- tetragonal ordered In0.25Ga0.25Al0.5P [P-4m2, no. 115]: WC computed Eg (direct) 1.549 eV
- cubic Tl2LiYI6 [Fm-3m, no. 225]: HSE06 computed Eg (direct) 3.381 eV
- orthorhombic barium trisulfide (BaS3) [Aea2, no. 41], +2.4% [010] uniaxial strain, lateral dimensions fixed: LDA computed Eg (direct) 0.855 eV [experiment: BaS3 (P-421m): optical gap 2.6 eV (give or take 0.1, at room temperature, from a Tauc plot of transmittance, on a polycrystalline film)]
- monoclinic AgZnAlTe3 [Cm, no. 8]: PBEsol+SOC computed Eg (direct) 0.489 eV
- monoclinic ordered YBr2I0.5Cl0.5 [Cm, no. 8]: r2SCAN+D3(BJ) computed Eg (direct) 3.935 eV
- tetragonal InGa2P2As [I-4m2, no. 119], +1.2% isotropic strain within the (001) plane: SCAN0 computed Eg (direct) 2.192 eV
- SiCl3 [R-3]: HSE06+D3 computed Eg (direct) 6.593 eV
- tetragonal SrSnS2 [P4/mmm, no. 123]: TASK computed Eg (direct) 0.617 eV